Calculated properties

LaSbS2Br2 (space group P21/c, #14) by r2SCAN0 → heat of formation -1.62 eV atom⁻¹
AgIO3 (space group Pca21, #29) by vdW-DF2 → computed bandgap energy 2.23 eV; vs observed: band gap = 3.4 eV (approximate value)
Bi2O2Se (space group I4/mmm, #139) by MS2 → heat of formation -0.99 eV atom⁻¹; vs observed: formation enthalpy = -437.7 kJ/mol, or -0.9072 eV/atom (298 K, temperature dependence of measured decomposition pressure)
antiferroelectric orthorhombic PbHfO3 by AM05 → cell parameter a 5.855 Å, length of lattice vector b 11.704 Å, unit cell dimension c 8.168 Å; vs observed: a = 5.858, b = 11.722, c = 8.225 Å (diffraction, on the paper's own axes)
skutterudite CeFe4P12 by HSEsol → site-resolved spin magnetic moment of Ce 0.72 μB
cubic Laves phase LaPt2 by DFT-PBE → cell parameter a 7.864 Å; vs observed: a = 7.776 Å (C15)
L12 ZrRh3 (space group Pm-3m) by PBE+D3 → second-order elastic constant C33 347 GPa, second-order elastic constant C44 160 GPa, second-order elastic constant C66 160 GPa
Na2Ti2Sb2O (space group I4/mmm, #139) by HSEsol → cell volume per atom 19.9 Å3/atom; vs observed: volume = 20.40 Å³/atom (diffraction)
cubic In2O3 by HSEsol → computed minimum direct band gap 2.67 eV; vs observed: band gap = 2.8 eV (cubic, direct)
OsSe2 (space group Pa-3) by DFT-HSE06 → heat of formation -0.35 eV atom⁻¹; vs observed: formation enthalpy = -28.7 kcal/mol (298 K)
B2 LuPd by BLYP → cell volume per atom 21.3 Å3/atom; vs observed: volume = 20.04 Å³/atom (diffraction)
Cr23C6 (space group Fm-3m, #225) by DFT-PBE → magnetic moment 0.00 μ_B/atom
rock-salt CaSe by AM05 → second-order elastic constant C33 112 GPa, second-order elastic constant C44 27.4 GPa, second-order elastic constant C66 27.4 GPa
cubic CaTiO3 (space group Pm-3m, #221), on the r2SCAN structure by RPA (remark: from hcp Ti) → heat of formation -3.31 eV atom⁻¹; vs observed: CaTiO3 (Pnma): formation enthalpy = -1661 kJ/mol (298 K, Kubaschewski's thermochemical tables)
Cs3Sb2I9 (space group P-3m1) by BEEF-vdW → computed bandgap energy 1.67 eV; vs observed: band gap = 2.05 eV (layered perovskite)
Sn4As3 (space group R-3m, #166) by AM05 (remark: the same as without the splitting, since it is a metal in AM05) → highest zone-center phonon frequency with LO-TO splitting 165 cm⁻¹